Simulation summary

PBE gives trigonal Si₄C₃Ge (space group P3m1, #156) (remark: doubtful: it includes the strain energy of another functional's geometry) an enthalpy of formation of 0.07 eV per atom.

PET-OMat-S (machine-learned potential) gives orthorhombic Be₃NBi (space group Pmmm, #47) a lowest optical phonon frequency at Γ (imaginary shown as negative) of 94.80 cm^-1.

PBEsol gives GeC3O8 (space group C2) an atomic volume of 8.9 Å³/atom.

PBEsol predicts that tetragonal YPd₂B₂C (space group I4/mmm, #139) has an atomic volume of 12.4 Å³/atom.

PBEsol gives zinc-blende LiF an atomic volume of 10.1 Å³/atom. When LiF (Fm-3m) is measured, the volume is 8.17 Å³/atom (diffraction).

LDA gives tetragonal BAlAs₂ (space group P4̄m2, #115) an atomic volume of 17.9 Å³/atom.

LDA gives cubic TlMnF₃ (space group Pm3̄m, #221) (remark: not the ground state) a net spin moment of 1.00 μB/atom.

MACE-MPA-0 (machine-learned potential) gives tetragonal Bi₂O₂Se (space group I4/mmm, #139) (-1.6% biaxial strain in the (001) plane) an atomic volume of 18.7 Å³/atom. When unstrained Bi2O2Se (I4/mmm) is measured, the volume is 18.49 Å³/atom (diffraction).